Calculated properties

Crystal & Space group & Case & lab value & Functional & Remark & Result \\
\hline
SnCdSTe & R3m & - & - & revPBE+U & doubtful & density of electronic states g(E) within roughly 0.2 eV on either side of the Fermi level 0.073 states/eV per atom \\
Tl2Ge2Cl3Br3 & P-4m2 & at 0.5 GPa & - & HSE06@PBE & - & calculated smallest direct gap 0.579 eV \\
ordered W$_{0.5}$Mo$_{0.5}$Se$_{0.75}$S$_{0.25}$Te & - & sheet, under an in-plane biaxial strain of +1.5% & - & PBE & - & harmonic average of the effective mass of holes over crystal directions 6.727 m_e; strain energy 5.312 meV per atom; average in-plane stress (tensile positive) 1.707 N/m \\
tetragonal GeO$_{2}$ & - & -1.2% (001) biaxial strain & unstrained GeO2 (P42/mnm): volume 9.23 Å³/atom (diffraction) & PET-OMAD-S (machine-learned potential) & - & average volume per atom 9 A^3/atom \\
Ga$_{5}$AlN$_{6}$ & P3m1 & - & - & PET-OMAD-S+D3(BJ) (machine-learned potential) & - & average volume per atom 11 A^3/atom \\
PtPd$_{2}$NiSi$_{4}$ & Pm & - & - & SevenNet-l3i5 (machine-learned potential) & - & frequency of the lowest Γ-point optical mode (negative values denote imaginary frequencies) 48.76 1/cm \\
ordered HgS$_{0.5}$Te$_{0.5}$ & P3m1 & - & - & PBEsol & - & average volume per atom 30 A^3/atom \\
CsGaOSe & Pmm2 & P = 1 GPa & - & PBEsol & - & d$_{max}$ from O to its first coordination shell 1.948 Å; volumetric strain -2.290 % \\
ScPb2TaO6 & Pmm2 & - & - & LAK & doubtful & harmonic average of the effective mass of holes over crystal directions 0.582 m_e \\
ordered Ba$_{0.5}$Ca$_{0.5}$HfO$_{3}$ & Pmm2 & - & - & PBEsol & - & cell length a 4.115 Å; b lattice parameter 5.822 Å; cell parameter along the c axis 5.898 Å; mass density 7.407 g cm⁻³; average distance from each atom to its closest neighbor 2.153 Å; shortest Ba–neighbor distance in the first coordination shell 2.846 Å \\
TiN & Fm$\bar{3}$m & at the lattice parameters of ZrN & - & r²SCAN+rVV10 & - & density of states at the Fermi energy 0.584 states/eV per atom; Fermi velocity averaged over the Fermi surface 5.537 10⁵ m/s \\
Ti3Hf2C2N3 & Imm2 & - & - & LDA & - & density of electronic states g(E) within roughly 0.2 eV on either side of the Fermi level 0.346 states/eV per atom \\
ordered W$_{0.5}$Mo$_{0.5}$S$_{3}$ & P4mm & - & - & WC & - & average volume per atom 29 A^3/atom \\
Co6Hg3Al2 & P63/mcm & - & - & PBE & - & magnetic moment 0.9 μ_B/atom \\
ordered PbZr$_{0.5}$Ti$_{0.5}$O$_{3}$ & P4mm & - & - & PBEsol+U & - & average volume per atom 13 A^3/atom \\
ordered In$_{0.25}$Ga$_{0.25}$Al$_{0.5}$P & R3m & +1.5% (10$\bar{1}$0) biaxial strain & - & GFN1-xTB (tight binding) & - & strain energy 4.117 meV per atom; mean biaxial stress (tension positive) 1.904 GPa \\